DFT results

With GW (G0W0 from PBE), we obtain for rock-salt CaO in Fm-3m a calculated E_gap of 5.9 eV. In the lab, it shows a band gap of 7.0 eV (NaCl type, approximate value).
Calculations on FePdB2 in Amm2 with PET-OMat-S (machine-learned potential) yield a cell volume per atom of 9 A^3/atom.
Calculations on YHfCoNi in Pmc2_1 (+0.8% uniaxial strain along [100]) with PBEsol yield a cell volume per atom of 17 A^3/atom.
Calculations on GaAlCO in P3m1 (+1.2% uniaxial strain along [0001]) with PBEsol yield a cell parameter a of 3.272 Å, a c of 5.085 Å, a ρ of 4.392 g/cm3, a mean nearest-neighbour distance of 1.939 Å, a shortest center-to-vertex distance in the C coordination polyhedron of 1.925 Å and a longest C–X distance (X = first-shell neighbor) of 1.943 Å.
Calculations on Ti2O3 in R-3c (at 15 GPa) with PBEsol yield a cell volume per atom of 10 A^3/atom. Experiment gives Ti2O3 (R-3c) at ambient pressure a volume of 10.44 Å³/atom (diffraction).
Calculations on rock-salt MgS in Fm-3m with TASK yield a directional harmonic mean hole mass ⟨1/mh*⟩⁻¹ of 0.578 m₀.
Calculations on SnGeSi2O8 in Immm with r²SCAN+rVV10 (remark: doubtful: it includes the strain energy of another functional's geometry) yield an enthalpy of formation of -2.4 eV per atom.
Calculations on cubic perovskite SrSnO3 (on the lattice of BaSnO3) with PBE yield an electron effective mass m* of 0.17 m₀.
Calculations on BaCdPF in P4/nmm with PBEsol yield an enthalpy of formation of -2.0 eV per atom.
With GFN1-xTB (tight binding), we obtain for Co2Ni2GeSi3 in Pm (+2.4% biaxial strain in the (001) plane, other dimensions held) an energy relative to the unstrained structure of 13.84 meV per atom and an avg. in-plane stress (+ = tension) of 6.267 GPa.
With PBE+D3(BJ), we obtain for MgAl2SiO6 in P-3m1 (+3% biaxial strain in the (0001) plane, other dimensions held) an electron effective mass m* of 0.44 m₀.
With PBE, we obtain for IrNi3Si4 in Pm a cell parameter a of 5.261 Å, a lattice parameter b of 3.365 Å, a c of 5.823 Å, a ρ of 7.742 g/cm3, a mean nearest-neighbour distance of 2.323 Å and a β (conventional cell) of 90.02 °.